At the DFT (r2SCAN) level, the (110) surface plane of HfPd in #221 shows a surface energy of 1.50 J/m2. At the derived from a search for surface states (r2SCAN) level, chromatite (calcium chromate) shows a bulk bandgap retention at the surface with a semilocal functional of 92 %. At the DD-RSH-CAM with spin-orbit coupling level, chalcopyrite silver thiogallate in #122 shows a computed band gap of 2.88 eV. Experiment gives it a band gap of 2.62 eV (298 K). According to DFT (r2SCAN), Al8BC5 in R-3m has a rigidity modulus of 88 GPa and a Young's modulus of 223 GPa. According to r2SCAN+U, Cu2O in Pn-3m has a volume of 12.9 Å3/atom. In experiments on it, the volume is 12.96 Å³/atom (diffraction). At the r2SCAN+rVV10 level, hexagonal vanadium disilicide (remark: the magnetic order is undecided) shows a net magnetic moment μ of 0.06 μ_B/atom. According to a search for surface states (r2SCAN), CaZn2As2 in P-3m1 (remark: may differ on a face or cut of like energy) has a computed in-gap extent of unoccupied surface states below the bulk CBM of 0.00 eV, a computed energy by which filled surface states extend into the bandgap of 0.00 eV and a computed total in-gap energy width of surface states of 0.00 eV. According to r2SCAN+rVV10, the (0001) surface of RbHg(NO3)Cl2 in P63/mmc has a semilocal EA of 2.71 eV and an ionization potential (semilocal DFT) of 6.49 eV. According to band alignment in G0W0 (on r2SCAN's bands), the (11-20) surface plane of Se3TeZn4 in #160 has a G0W0 ionization potential of 6.07 eV, an electron affinity χ at the G_0W_0 level of 4.25 eV, a G0W0 driving force for photocatalytic hydrogen evolution at pH 7 of -0.22 eV, a G0W0 driving force for oxygen evolution at pH 7 of 0.81 eV and a limiting driving force for water splitting at pH 7 on the most stable surface (G0W0) of -0.22 eV. According to vdW-DF3-opt2, the (0001) surface of InSb2Te4 in R-3m has a work function Φ of 4.89 eV. According to DFT (r2SCAN), the (01-12) surface plane of GaO2Sn in #166 (remark: on (01−12), next to Ga and O) has a H2 dissociation barrier starting from the gas-phase molecule at the r2SCAN level of 0.775 eV and a transition-state energy ETS for dissociative adsorption of H2 (r²SCAN) of 0.78 eV. According to RPBE, the (112) surface plane of B4Mn2Mo in #71 has a ΔE_ads of undissociated H2 at the RPBE level of -0.18 eV.